cubic calcium zirconium hexafluoride (Fm$\bar{3}$m) was studied in HSE06, where its mean atomic volume equals 20 Å3/atom.
Lu5Fe2O12 (C2) was studied in r2SCAN+U, where its mean atomic volume equals 12 Å3/atom.
Within r2SCAN+rVV10, monoclinic CoAgBa$_2$S$_4$ (P2$_1$/m) is found to have a mean atomic volume of 24 Å3/atom.
orthorhombic TaAgRb$_2$Se$_4$ (Fddd) was studied in r2SCAN+rVV10, where its mean atomic volume equals 32 Å3/atom.
NaBe2(BO3)F2 (C2) was studied in r2SCAN+rVV10, where its mean atomic volume equals 10 Å3/atom. In experiments on it, the volume is 10.66 Å³/atom (diffraction).
Fe7V3O16 (Cm) was studied in r2SCAN+U, where its mean atomic volume equals 11 Å3/atom.
Within r²SCAN, hexagonal Ru$_3$USi$_2$ (P6/mmm) is found to have a mean atomic volume of 16 Å3/atom.
Fe8C (I4/mmm) was studied in r²SCAN, where its mean atomic volume equals 11 Å3/atom.
monoclinic WNa$_2$Cl$_6$ (P2$_1$/c) was studied in r2SCAN+rVV10, where its mean atomic volume equals 23 Å3/atom.
TlLu2AsSe2 (P-3m1) was studied in rev-vdW-DF2, where its mean atomic volume equals 26 Å3/atom.
Within r²SCAN, LiMgAlF6 (P-31c) is found to have a mean atomic volume of 10 Å3/atom.
Within r²SCAN, cubic K$_2$TiBr$_6$ (potassium hexabromotitanate(IV)) (Fm$\bar{3}$m) is found to have a mean atomic volume of 32 Å3/atom.
tetragonal UNa$_3$F$_7$ (P4$_1$) was studied in r2SCAN+U, where its mean atomic volume equals 15 Å3/atom.
orthorhombic Rh$_2$PrB$_2$ (Fddd) (ISPIN = 1) was studied in PBE, where its mean atomic volume equals 15 Å3/atom.
Within r²SCAN, trigonal ScPt$_2$KO$_6$ (P$\bar{3}$1m) is found to have a mean atomic volume of 16 Å3/atom.
Within r²SCAN, tetragonal Ti$_3$MnN$_4$ (I4/mmm) is found to have a mean atomic volume of 9 Å3/atom.
tetragonal NiAc$_2$O$_4$ (I4/mmm) was studied in r2SCAN+U, where its mean atomic volume equals 15 Å3/atom.
orthorhombic Co$_3$MnCa$_2$Si$_4$ (C222) was studied in r²SCAN, where its mean atomic volume equals 15 Å3/atom.
Within HSE06, rhombohedral BaAl$_2$O$_7$B$_2$ (R32) is found to have a mean atomic volume of 15 Å3/atom.
Within PBE, tetragonal Ga$_2$CoMn (I4/mmm) is found to have a mean atomic volume of 13 Å3/atom. As measured, Ga2CoMn (Fm-3m) has a volume of 12.47 Å³/atom (diffraction).
monoclinic OsCrO$_4$ (P2$_1$/c) was studied in r2SCAN+U, where its mean atomic volume equals 10 Å3/atom.
Within PBE, monoclinic Hf$_3$N$_4$ (trihafnium tetranitride) (Cm) is found to have a mean atomic volume of 18 Å3/atom. Measurements on Hf3N4 (I-43d) find a volume of 10.75 Å³/atom (diffraction).
orthorhombic SnRb$_2$I$_4$ (Cmce) was studied in r2SCAN+rVV10, where its mean atomic volume equals 47 Å3/atom.
orthorhombic BeBH$_5$ (I2$_1$2$_1$2$_1$) was studied in PBE, where its mean atomic volume equals 9 Å3/atom.
Pr2O2(O2) (C2/c) was studied in r²SCAN, where its mean atomic volume equals 15 Å3/atom. When Pr2O2(O2) (Fm-3m) is measured, the volume is 13.08 Å³/atom (diffraction).
trigonal Mg$_4$Ni$_3$O$_7$H$_2$F$_2$ (P3m1) was studied in r2SCAN+U, where its mean atomic volume equals 10 Å3/atom.
Pt2Te3 (R-3c) was studied in optB86b-vdW, where its mean atomic volume equals 25 Å3/atom. Measurements on Pt2Te3 (R-3m) find a volume of 23.54 Å³/atom (diffraction).
cubic Al$_6$Rh$_7$Sc$_4$ (Im$\bar{3}$m) was studied in r²SCAN, where its mean atomic volume equals 16 Å3/atom.
Within r²SCAN, trigonal Ag$_4$KF$_3$ (P$\bar{3}$m1) is found to have a mean atomic volume of 18 Å3/atom.
VF3 (R-3c) was studied in HSE06+D3, where its mean atomic volume equals 12 Å3/atom. Experiment gives it a volume of 12.95 Å³/atom (diffraction).
Within r²SCAN, monoclinic TiPdPr$_2$O$_6$ (P2$_1$/c) is found to have a mean atomic volume of 13 Å3/atom.
hexagonal Co$_4$ThB (P6/mmm) was studied in r²SCAN, where its mean atomic volume equals 13 Å3/atom.